Simulation summary

According to r2SCAN, Sc₅Nb₂C₅ [C2/m] has a mean atomic volume of 14 Å3/atom.
At the r2SCAN level, Hf2CuAu3 [P4mm] shows a mean atomic volume of 18 Å3/atom.
In the lab, MnNiSb (F-43m) shows a volume of 17.23 Å³/atom (diffraction). At the revTPSS level, half-Heusler MnNiSb shows a mean atomic volume of 16 Å3/atom.
According to r2SCAN, LiMnPu₂O₈ [Cmmm] has a mean atomic volume of 12 Å3/atom.
According to r2SCAN+rVV10, Ba₄AuBiI₂ [P2/m] has a mean atomic volume of 44 Å3/atom.
At the r2SCAN level, K₅UO₆ [C2/m] shows a mean atomic volume of 18 Å3/atom.
At the r2SCAN+U level, Ba3NiO4 [R-3] shows a mean atomic volume of 19 Å3/atom.
Experiment gives ZrCl3 (C2/m) a volume of 40.84 Å³/atom (diffraction). At the revPBE+D3 level, ZrCl₃ [P6₃/mcm] shows a mean atomic volume of 25 Å3/atom.